* trigonal Ga$_{4}$As$_{2}$O$_{9}$ (space group P321): HSE06 theoretical band gap E$_{g}$ 5.21 eV
* cuprite (Cu$_{2}$O): HSE06 theoretical band gap E$_{g}$ 2.06 eV; vs experimental value: band gap = 2.1 eV (298 K)
* monoclinic HfTeSe$_{2}$ (space group P2$_{1}$/m): HSE06 theoretical band gap E$_{g}$ 0.08 eV
* monoclinic Cs$_{2}$P$_{4}$Se$_{11}$ (space group C2): r²SCAN+rVV10 theoretical band gap E$_{g}$ 1.85 eV
* Fe2P-type Pd$_{2}$Ge: PBE theoretical band gap E$_{g}$ 0.00 eV
* rhombohedral Tl$_{3}$SbS$_{3}$ (space group R3m), start: r²SCAN: GW (G0W0@r²SCAN) theoretical band gap E$_{g}$ 2.17 eV; vs experimental value: band gap = 1.78 eV (optical spectroscopy)
* orthorhombic ZnBe$_{2}$O$_{3}$ (space group Imm2): r²SCANh theoretical band gap E$_{g}$ 4.94 eV
* tetragonal SrLaFeO$_{4}$ (space group P4/nmm): r²SCAN+U theoretical band gap E$_{g}$ 2.79 eV
* cubic MgSc$_{2}$S$_{4}$ (space group Fd$\bar{3}$m): HSE06 theoretical band gap E$_{g}$ 2.61 eV; vs experimental value: band gap = 3.0 eV (powder, 300 K, optical)
* tetragonal Tl$_{2}$PtI$_{2}$Cl$_{4}$ (space group I4/mmm): HSE06 theoretical band gap E$_{g}$ 1.23 eV
* A15 Nb3Pt (space group Pm-3n): r2SCAN theoretical band gap E$_{g}$ 0.00 eV; vs experimental value: band gap = 0 eV (A15, a metal, no gap)
* tetragonal NaYAsBr (space group P4/mmm): r2SCAN theoretical band gap E$_{g}$ 0.00 eV